First-principles data

| Compound | Symmetry | Case | Functional | Remark | Result | measured |
|---|---|---|---|---|---|---|
| cubic ClF6 | Im-3m | - | r²SCAN | - | calculated energy band gap 0.0 eV | - |
| triclinic Mg3Fe9O16 | P1 | - | r2SCAN+U | - | mass per unit volume 4.63 g/cm³; energy above the convex hull of competing phases 13 meV atom⁻¹ | - |
| HfZrSnO6 | P-1 | - | r2SCAN+rVV10 | - | formation energy -3.2 eV/atom | - |
| Li2CoNi6Ga3 | P-3m1 | double counting: fixed, bands: r2scan, kelvin: 600 | r2SCAN+DMFT at 600 K with a fixed double counting | - | smaller of the magnetic-ion shares of the valence and conduction band edge states in DMFT, taken as 0 when no gap exists or a wide band sets it 0.00 % | - |
| rhombohedral Hg6Ti2VS6 | R-3 | - | r²SCAN | - | cell volume per atom 23 Å³ per atom | - |
| orthorhombic GaTi4SbO12(101) surface | P21212 | - | r²SCAN | - | surface energy per unit area 1.3 J m⁻² | - |
| rhombohedral MgNi2CoO6 | R3 | - | r2SCAN+U | - | cell volume per atom 9 Å³ per atom | - |
| B2 VMn | - | double counting: fixed, bands: r2scan, kelvin: 600 | r2SCAN+DMFT at 600 K with a fixed double counting, paramagnetic | - | band gap of the paramagnetic state from DMFT 0.0 eV; mass enhancement m*/m from DFT+DMFT 1.21; long-time local moment from DMFT 0.09 μ_B; instantaneous local moment from dynamical mean-field theory 1.84 μ_B | - |
| Ag2VO(P2O7) | P21/c | - | r2SCAN+U | not an altermagnet | transport spin polarization for the optimal current direction 0.00 %; maximal altermagnetic spin-splitting energy 0.00 eV; average altermagnetic spin splitting 0.000 eV | - |
| Ca3LaAlAs4 | P21/c | - | r²SCAN | - | net magnetization 0.0 μ_B/atom | - |
| monoclinic CsCuHfS3(100) surface | P21/m | - | r²SCAN | - | surface energy per unit area 0.3 J m⁻² | - |
| rhombohedral ZrPt3 | R-3m | - | MS2 | - | cell volume per atom 16 Å³ per atom | ZrPt3 (Pm-3m): volume = 15.88 Å³/atom (diffraction) |
| monoclinic CaMnNbN3(110) surface | Cc | - | r²SCAN | may be polar | surface energy per unit area 1.4 J m⁻² | - |
| ice VIII (H2O) | I41/amd | (211) slab | r²SCAN | - | surface energy per unit area 0.3 J m⁻² | H2O (ice, P63/mmc): mean surface energy = 0.106 J/m² |
| monoclinic PdNbO4 | P21/c | spin-unpolarized | r²SCAN | - | mass per unit volume 6.24 g/cm³; cohesive energy per atom 5.43 eV/atom; density of states at the Fermi level 0.468 per eV per atom | - |
| Cu3Mn2SbO6 | C2/m | start: HSE06 | G₀W₀@HSE06 | - | Eg (G0W0/HSE06) 2.66 eV; minimum direct quasiparticle gap within a single spin channel (G_0W_0, HSE06 starting point) 2.68 eV; CBM exchange splitting (G0W0, HSE06 starting point) 0.00 eV; valence band edge spin splitting (HSE06+G0W0) 0.00 eV | - |
| monoclinic HfNi4As4 | Pm | - | r2SCAN+rVV10 | - | mass per unit volume 8.84 g/cm³; energy above the convex hull of competing phases 125 meV atom⁻¹; cohesive energy per atom 4.69 eV/atom; density of states at the Fermi level 0.49 per eV per atom | - |
| Ra2Ba4Au3Sb3 | P-3m1 | (01-13) surface | r2SCAN+rVV10 | - | surface energy per unit area 0.6 J m⁻² | - |
| monoclinic Ga3TiO6 | P21/m | - | r2SCAN+U | - | formation energy -2.4 eV/atom | - |
| triclinic LaSi3As5 | P1 | - | r2SCAN+rVV10 | - | net magnetization 0.0 μ_B/atom | - |
| trigonal LuCuMn2O4 | P-3m1 | - | r2SCAN+U | - | energy lowering from the most stable collinear to a spiral spin structure 7.5 meV per magnetic atom; spin-spiral rotation angle per unit length 723 ° per nm; real-space periodicity of the spiral magnetic order 5 Å; departure from collinearity between the closest mutually rotated neighbouring moments in the spiral 60 degrees | - |
| orthorhombic YCu3O3 | Pnna | - | r²SCAN | - | formation energy -1.7 eV/atom | - |
| ScTa3 | C2/m | - | r²SCAN | - | cell volume per atom 20 Å³ per atom | - |
| rhombohedral Cu2Mo2Te5 | R-3 | - | r2SCAN+rVV10 | - | net magnetization 0.0 μ_B/atom | - |
| tetragonal Cr6PdGa4 | P4/mmm | - | r²SCAN | the magnetic order is undecided | highest magnetic moment on any atom 2.68 μ_B; magnetisation μ0M 0.03 T; magnitude of the spin polarization at the Fermi level 4 % | - |
| trigonal NbNi2As3 | P-3m1 | - | r2SCAN+rVV10 | - | formation energy -0.5 eV/atom | - |
| triclinic La2Ge2VN5 | P-1 | - | r²SCAN | - | highest magnetic moment on any atom 1.20 μ_B; magnetisation μ0M 0.00 T; energy advantage of parallel spin alignment over the best alternative arrangement -48 meV per magnetic atom | - |
| monoclinic Fe2W2O9 | C2/c | - | r2SCAN+U | - | modulus of elasticity in shear 56 GPa; E 135 GPa | - |
| tetragonal Sr2ScO3 | P4/nmm | - | r²SCAN | - | bulk modulus 67 GPa | - |
| orthorhombic Nb4BN2 | Cmcm | - | r²SCAN | - | formation energy -1.0 eV/atom | - |
| hexagonal BaHfTe2 | P63/mmc | - | r²SCAN | - | calculated energy band gap 0.0 eV | - |
| monoclinic Sc2MnAlBi | P2/m | - | r2SCAN+rVV10 | - | cell volume per atom 22 Å³ per atom | - |